Calculated properties

compound & space group & system & method & remark & work function [eV] & experiment \\
\hline
InCu2La & - & film, in (110) orientation,, about 7 Å thick, with Sc for the outermost In & revPBE & - & 2.35 & - \\
SnZrSe4 & #10 & ultrathin sheet, 1 layer & DFT (LDA) & - & 5.98 & - \\
LiPdGa2 & Fm-3m & (110) surface, 6.6 Å film & DFT (PBE) & - & 4.11 & - \\
MoAlB MAB phase & Cmcm & (001) surface, 4.6 Å film & DFT (r2SCAN) & doubtful: the k-mesh, or the interpolation on it, may be too coarse & 4.31 & - \\
ScGeBiTe4 & #160 & ultrathin sheet, 2 layers & DFT (r2SCAN) & doubtful & 6.03 & - \\
TiHfN(010) slab & #65 & 15.0 Å film & DFT (PBE) & - & 3.55 & - \\
2H-tantalum disulphide & #194 & ultrathin sheet, 2 layers & PBE+D3(BJ) & - & 5.93 & TaS2 (P63/mmc): work function 5.6 eV \\
ordered Zr0.5Ti0.5Si(010) slab & #31 & 20.1 Å film & DFT (PBEsol) & - & 2.66 & - \\
LiInO(110) slab & #123 & 4.3 Å film & DFT (PBE) & - & 3.74 & - \\
AlBa2Sb & - & film, in (010) orientation,, about 10 Å thick (on the ordered crystal's own axes) & DFT (PBEsol) & - & 2.85 & - \\
WGeSi & C2/m & (100) surface, 16.0 Å film & DFT (r2SCAN) & - & 4.63 & - \\
WC-type niobium(III) nitride(11-20) slab & - & 8.9 Å film & RPBE & - & 3.93 & NbN (phase not stated): work function 3.92 eV \\
WP & - & (100) film, about 11 Å thick, with N for the outermost P & DFT (PBE) & - & 4.68 & - \\
chromium monosilicide (CrSi) & #194 & (11-20) slab, 6.2 Å film & DFT (PBE) & doubtful & 5.03 & CrSi (P213): work function 3.47 eV (298 K) \\
VTiC2(11-20) slab & #166 & 7.5 Å film & DFT (PBE) & - & 4.09 & - \\
Ru3Ta(111) slab & #221 & 6.7 Å film & DFT (PBEsol) & - & 4.86 & - \\